crystal & space group & lab value & method & bulk modulus [GPa] \\
\hline
In2SnSe3 & P21/m & - & r2SCAN+rVV10 & 26 \\
ReO3-type AlF3 & - & AlF3 (R-3c): bulk modulus = 53.06 GPa (powder, 295 K, diamond-anvil X-ray diffraction) & r²SCAN & 136 \\
Ca2MnPt3 & R-3m & - & r²SCAN & 117 \\
Cd2(SO4)(OH)2 & C2/c & - & r²SCAN & 73 \\
Mg3TiTa3N8 & R-3m & - & r²SCAN & 204 \\
MgMn2(BO3)2 & R3 & - & r2SCAN+U & 134 \\
sarcopside-type Co3(PO4)2 & - & bulk modulus = 75 GPa (farringtonite-type monoclinic, 300 K, high-pressure powder XRD) & r2SCAN+U & 104 \\
ZnNiSnO4 & Imma & - & r2SCAN+U & 169 \\
Li2SeO4·H2O & P21 & - & r²SCAN & 26 \\
RbSc(SeO3)(SeO4) & R-3m & - & r²SCAN & 33 \\
ordered Y2Se0.5S2.5 & Immm & - & r2SCAN+rVV10 & 77 \\
Mn2FeWO6 & P1 & - & r2SCAN+U & 149 \\
Sc2ZrAl2 & Cmcm & - & r²SCAN & 85 \\
MoCoNi2 & Cmcm & - & r²SCAN & 231 \\
Sr4Ta3O10 & I4/mmm & - & r²SCAN & 172 \\
Sc2CoPtC & P4/mmm & - & r²SCAN & 148 \\
C8H24F6N2Tc & R-3 & - & r2SCAN+rVV10 & 18 \\
MgNbGa2 & P4/mmm & - & r²SCAN & 109 \\
ordered Mg0.5Zn0.5Ir & C2/m & - & r²SCAN & 184 \\
ZrAl2Si & I-4m2 & - & r²SCAN & 117 \\
CaPt3Si2 & C2/m & - & r²SCAN & 157 \\
Al2Se5 & I4/m & - & r2SCAN+rVV10 & 30 \\
Ta4V2C3As3 & C2/c & - & r²SCAN & 212 \\
orthorhombic Li3AlF6 & - & - & r²SCAN & 67 \\
TbRh3B & Pm-3m & - & r²SCAN & 195 \\
GePN3 & P21 & - & r²SCAN & 121 \\
CoAu2(CN)8·8H2O & P-1 & - & r2SCAN+rVV10 & 21 \\
YAgAu2 & Fm-3m & - & r²SCAN & 102 \\
DyCoGa5 & P4/mmm & - & r²SCAN & 98 \\
Ag3Bi3SnS8 & R-3m & - & r²SCAN & 59 \\
ErRh3Si2 & Imma & - & r²SCAN & 189 \\
Y5S4 & R-3m & - & r²SCAN & 84 \\